Calculated properties

compound	symmetry	system	method	remark	result	observed
TaNbAl6	C2/m	at 8 GPa	PBEsol	-	volume 14.8 Å³ per atom	-
monoclinic GeSi3	P2/m, #10	-	PET-OMAD-S (machine-learned potential)	-	lowest optical phonon at the zone centre (negative if imaginary) 68.19 cm⁻¹	-
cubic perovskite potassium manganese trifluoride	-	-	PBEsol	-	volume 14.4 Å³ per atom	volume 14.66 Å³/atom (190 K, diffraction)
rock-salt titanium mononitride	Fm-3m, #225	[110] axis strained uniaxially by +1%	PBE	-	density of states within about 0.2 eV of the Fermi level 0.432 states/eV per atom; mean Fermi velocity 6.900 10⁵ m/s; energy relative to the unstrained cell 1.181 meV/atom; uniaxial stress, positive in tension 4.290 GPa	-
hexagonal VPbS2	P6_3/mmc, #194	-1% equibiaxial strain in (11-20)	r2SCAN	doubtful	density of states within about 0.2 eV of the Fermi level 0.344 states/eV per atom	-
AlB3N3P	Cm	-	GFN1-xTB (tight binding)	without LO-TO splitting	highest zone-center phonon 1146 cm⁻¹	-
Heusler TiFe2Sn	Fm-3m, #225	-0.5% equibiaxial strain in (001)	PBEsol	-	energy relative to the unstrained cell 0.949 meV/atom; mean in-plane stress, positive in tension -2.013 GPa	-
Ba3Ti2SnO9	P4/mmm	at 12 GPa	optB88-vdW	doubtful	hole mass (harmonic mean over directions) 1.160 m_e	-
Zn2HfO4	Fd-3m	-	LDA	-	calculated band gap 2.42 eV	-
hexagonal GeSiC2	P6_3mc, #186	-	PBE	-	density 4.534 g/cm³; mean distance to the nearest neighbour 1.919 Å; lattice constant a 3.182 Å; lattice constant c 10.42 Å; mean distance from the Ge site to its 4 nearest neighbours 1.980 Å	-
tetragonal Sc2InAlN4	P4/mmm, #123	-	SevenNet-0 (machine-learned potential)	-	formation energy -1.13 eV per atom	-
tetragonal potassium hydrogen fluoride	I4/mcm, #140	+1.5% axial strain along [100] at fixed cross-section	LDA	-	calculated smallest direct gap 7.250 eV	-
orthorhombic WMo2ReS8	Pmm2, #25	-	PBE+D3(BJ)	-	longest distance from S to its first shell of neighbours 2.439 Å	-
tetragonal Hf2Si2SeS	P4mm, #99	[001] axis strained uniaxially by +1%	rev-vdW-DF2	-	volume 17.4 Å³ per atom	-
B2 AuZn	Pm-3m, #221	-	PBE	-	density of states within about 0.2 eV of the Fermi level 0.233 states/eV per atom; mean Fermi velocity 15.60 10⁵ m/s	-
trigonal hafnium dioxide	P-3m1, #164	-	PBE+D3(BJ)	-	mean distance to the nearest neighbour 2.108 Å; lattice constant a 3.240 Å; lattice constant c 4.662 Å; mean distance from the O site to its 3 nearest neighbours 2.108 Å	-
Ba2TiSnO6	P4/mmm	at 16 GPa	PBEsol	-	calculated band gap 3.11 eV	-
Cu2SnS3	Cc	-1% biaxial strain in the (001) plane	LDA	-	calculated band gap 0.00 eV	-
orthorhombic Pb2ZrGeO6	Pmm2, #25	-	PBE+D3(BJ)	-	density 8.135 g/cm³; mean distance to the nearest neighbour 2.007 Å; lattice constant a 3.941 Å; lattice constant b 7.658 Å; lattice constant c 4.561 Å; mean distance from the Pb site to its 4 nearest neighbours 2.533 Å	-
wurtzite indium(III) arsenide	-	-0.5% equibiaxial strain in (0001)	SevenNet-0 (machine-learned potential)	-	volume 29.5 Å³ per atom	unstrained InAs (F-43m): volume 27.79 Å³/atom (diffraction)
alpha-cristobalite silicon dioxide	-	+3% equibiaxial strain in (110)	LDA	-	volume 14.8 Å³ per atom	unstrained SiO2 (P41212): volume 14.11 Å³/atom (10 K, diffraction)
monoclinic Zr3Ti3C2N4	Cm, #8	[010] axis strained uniaxially by +3%	r²SCAN+rVV10	-	density of states within about 0.4 eV of the Fermi level 0.339 states/eV per atom	-
InS	-	sheet	PBEsol	-	mean distance to the nearest neighbour 2.517 Å; height between the outermost atoms 5.153 Å; lattice constant a 3.844 Å; mean distance from the S site to its 3 nearest neighbours 2.517 Å	-
monoclinic Sn2GeSe6	C2/m, #12	-	PBE+D3(BJ)	-	lattice constant a 13.66 Å; lattice constant b 3.767 Å; lattice constant c 8.876 Å; density 5.877 g/cm³; mean distance to the nearest neighbour 2.651 Å; β of the conventional cell 104.2 °	-